RbFe2F6 (Pnma): theory against experiment

Volume. Calculations give 14.53 Å³/atom with r2SCAN meta-GGA and 14.71 Å³/atom with r2SCAN+U. In the lab it is 14.78 Å³/atom (296 K, diffraction).

Curie-Weiss temperature. Calculations give -188 K with r2SCAN+U. Measurements give -272 K (from the magnetic susceptibility, on a powder).